DFT results

AgGaTe2 (I-42d) | HSE06@PBE | theoretical VBM–CBM gap: 1.1 eV; vs lab value: band gap = 1.32 eV
AuCu3-type ScIn3 (Pm-3m), on the lattice of YIn3 | LDA | theoretical VBM–CBM gap: 0.0 eV
cubic cadmium(II) telluride, -1% equibiaxial strain in (001) | PBEsol (remark: without LO-TO splitting) | highest phonon wavenumber at q = 0 (without LO–TO splitting): 145 1/cm; vs lab value: unstrained CdTe (F-43m): highest zone-centre phonon = 141 cm⁻¹ (Raman scattering)
scheelite-type barium tungsten oxide (I4₁/a) | PET-OMAD-S (machine-learned potential) | G_H: 24.50 GPa | aggregate Young's modulus Y (VRH): 64.72 GPa | elastic stiffness c11: 93.77 GPa | elastic stiffness c12: 56.45 GPa | elastic stiffness c13: 41.57 GPa | elastic stiffness c33: 81.01 GPa
MgS₂ (Pa-3) | LAK | V/N: 19 A^3/atom
C (Fd-3m) | PBEsol | theoretical density: 3.546 g/cc | mean nearest-neighbour distance: 1.540 Å | unit cell dimension a: 3.557 Å | C-site bond length averaged over the 4 nearest neighbours: 1.540 Å; vs lab value: density = 3.5 g/cm³ (diamond, 300 K), a = 3.56 Å (diamond)
rock-salt strontium monosulfide (Fm-3m), +0.5% strain applied along the [001] axis | GW (G₀W₀@PBE) | theoretical minimum vertical band gap: 4.402 eV; vs lab value: unstrained SrS (NaCl type, Fm-3m): smallest direct gap = 4.83 eV (single crystal, 2 K, direct gap at X point)
ordered Hg₀.₅Cd₀.₅Se (R3m) | PBEsol | G_H: 14.72 GPa | aggregate Young's modulus Y (VRH): 40.33 GPa | elastic stiffness c11: 77.11 GPa | elastic stiffness c12: 42.25 GPa | elastic stiffness c13: 36.90 GPa | elastic stiffness c33: 80.56 GPa
wolfram (Im-3m) | PBEsol | V/N: 16 A^3/atom; vs lab value: volume = 15.85 Å³/atom (298 K, diffraction)
PdZnF₆ (R-3), same cell size and shape as PdCdF₆ | HSE06@PBE | theoretical VBM–CBM gap: 3.5 eV
ordered Cd₀.₅Zn₀.₅S (P-4m2), -1.2% equibiaxial strain in (001) | PBE+D3(BJ) | softest optical mode frequency at q = 0 (negative if unstable): 52.21 1/cm
AlB2-type yttrium diboride (P6/mmm) | WC | D(E) averaged from about 0.2 eV below to about 0.2 eV above E_F: 0.319 states/eV per atom | ⟨v_F⟩: 6.150 10⁵ m/s